NbTaAl2N4O2 [P1, no. 1] was studied in GW (G0W0@PBE), where its calculated VBM–CBM gap equals 4.5 eV.
W2NbTaSe8 [P-6m2, no. 187] was studied in r2SCAN+rVV10 (remark: doubtful: it includes the strain energy of another functional's geometry), where its formation energy from the elements equals -0.8 eV per atom.
Sn4S3Se3Te2 [Pm] (on the lattice of Pt4S3Se3Te2) was studied in PBE+D3(BJ), where its mean nearest-neighbor separation equals 2.608 Å and its mean bond length between the Sn site and its 6 nearest neighbours equals 2.659 Å.
Within PBE, ZrHf2GeO8 [P-4m2, no. 115] is found to have a hole effective mass (harmonic mean over directions) of 1.341 m_0.
C15 Al2Sc [Fd-3m, no. 227] (under 6 GPa pressure) was studied in PBEsol, where its atomic volume equals 17 Å^3/atom.
MnTl3F6 [R-3, no. 148] was studied in PBE+U, where its formation energy from the elements equals -2.3 eV per atom.
zinc-blende GaP [F-43m, no. 216] (biaxially strained by -3% in the (001) plane) was studied in GFN1-xTB (tight binding) (remark: without LO-TO splitting), where its top zone-centre optical mode equals 318 cm^-1. As measured, unstrained GaP (F-43m) has a highest zone-centre phonon of 364.8 cm⁻¹ (far-infrared ellipsometry).
Within r2SCAN+D3(BJ), Ga6In2Se5S3 [P3m1, no. 156] is found to have a hole effective mass (harmonic mean over directions) of 0.333 m_0.
Within PBEsol, GaInO3 II (under 1.5 GPa pressure) is found to have a cell length a of 3.320 Å, a cell parameter along the c axis of 12.03 Å, a volumetric mass density of 6.724 g/cc, a mean nearest-neighbor separation of 1.987 Å, a minimum first-shell distance around Ga of 1.917 Å and a maximum first-shell bond length around gallium of 1.957 Å. Measurements on GaInO3 (P63/mmc) at ambient pressure find a = 3.31, c = 12.039 Å (diffraction).
Within MACE-MPA-0 (machine-learned potential), Sc2LaS4Br [P4/mmm, no. 123] (remark: without LO-TO splitting) is found to have a top zone-centre optical mode of 256 cm^-1.
GaAl3As4 [Amm2] was studied in PW91, where its calculated minimum direct band gap equals 1.113 eV. In experiments on Ga0.25Al0.75As (alloy, F-43m), the smallest direct gap is 2.42 eV (300 K, Schottky barrier photoresponse).
Within LDA (VWN), CuLiS [P63/mmc, no. 194] (biaxially strained by +1% in the (0001) plane) is found to have a calculated minimum direct band gap of 0.650 eV.
BaSrMn2O6 [P-6m2] (-1.2% uniaxial strain along [1-100]) was studied in PBE (remark: not the ground state), where its atomic volume equals 13 Å^3/atom.
MoRu2IrO8 [Imm2] (at 10 GPa) was studied in PBE, where its calculated VBM–CBM gap equals 0.0 eV.
MoPdSi2 [P21] was studied in PET-OMat-S (machine-learned potential), where its G_Hill equals 66.33 GPa and its VRH-averaged elastic modulus E equals 175.5 GPa.
InAl3N4 [Pm-3m, no. 221] (under 9 GPa pressure) was studied in LDA (remark: doubtful), where its hole effective mass (harmonic mean over directions) equals 0.403 m_0.
Within PBEsol, PtRh5B6 [R32, no. 155] (biaxially strained by -1% in the (0001) plane) is found to have a strain energy of 1.928 meV per atom and a ⟨σ∥⟩ (tension positive) of -2.809 GPa.
NbTiO4 [I41md, no. 109] was studied in PET-OMat-S (machine-learned potential), where its bulk modulus B0 equals 198 GPa.
Within GW (G0W0@LDA), rock-salt BaS (under 1 GPa pressure) is found to have a calculated minimum direct band gap of 3.731 eV. Experimentally, BaS (NaCl type, Fm-3m) at ambient pressure has a smallest direct gap of 3.94 eV (single crystal, 2 K, direct gap at X point).
Sn3GeO8 [Cm, no. 8] was studied in PBEsol, where its formation energy from the elements equals -1.7 eV per atom.
Within r2SCAN, In2KCAs [P4mm, no. 99] (fixed KIn2CP cell) (remark: doubtful) is found to have a DOS near EF (about ±0.2 eV) of 0.100 states/eV per atom.
Within MACE-MPA-0 (machine-learned potential), Mg2TiSiO6 [R3] (-3.6% uniaxial strain along [0001]) is found to have an atomic volume of 10 Å^3/atom.
Ga2SeS [P-6m2, no. 187] was studied in LDA, where its atomic volume equals 22 Å^3/atom.
InAlTe3 [P63/mmc] was studied in PBE, where its formation energy from the elements equals -0.2 eV per atom.